compound; symmetry; system; method; remark; result; experiment
Ni6SiO8; Fm-3m; temperature: 300; Boltzmann equation in the hybrid HSE06; without scattering by spins; "average lattice thermal conductivity at 300 K (HSE06) 15.3 W/(m K); smallest eigenvalue of κ_lat (HSE06, phonon BTE, T = 300 K) 15.31 W/(m K); ratio of largest to smallest principal lattice thermal conductivity at 300 K from the phonon Boltzmann equation at the HSE06 level 1.00"; -
Cs2TiTe3; Cmcm; -; r2SCAN+rVV10; -; magnetization M 0.0 Bohr magnetons per atom; -
HfNbN3; R-3; -; HSE06+D3; -; volume 12 Å^3/atom; -
ZnBe15O16; P-4m2; -; HSE06 hybrid DFT; -; calculated band gap Eg 5.5 eV; -
CrO2; P-31m; -; r2SCAN+U; -; volume 9 Å^3/atom; CrO2 (P42/mnm): volume 9.50 Å³/atom (diffraction)
ordered Mg2.5Zn0.5Ga; I4/mcm; -; r2SCAN meta-GGA; -; magnetization M 0.0 Bohr magnetons per atom; -
Tl5VO5; P1; no spin; r2SCAN+rVV10; -; bulk modulus K 21 GPa; -
Y2W3O12; P-1; -; DD-r2SCANH with spin-orbit coupling; -; calculated band gap Eg 6.2 eV; -
CeHf7O16; P1; -; HSE06 hybrid DFT; -; "ion-clamped dielectric constant 4.57; wavenumber of the lowest optical phonon at the Γ point 95 1/cm; frequency of the highest optical mode at the Γ point (LO–TO splitting included) 778 1/cm"; -
V3O3Cl2F; I4/m; -; r2SCAN+U; -; volume 17 Å^3/atom; -
SrCa2Hf2O7; Cmc2_1; -; HSE06 hybrid DFT; -; calculated band gap Eg 6.0 eV; -
Ti2TeO6; Pbcn; -; HSE06 hybrid DFT; -; low-frequency dielectric constant 47; -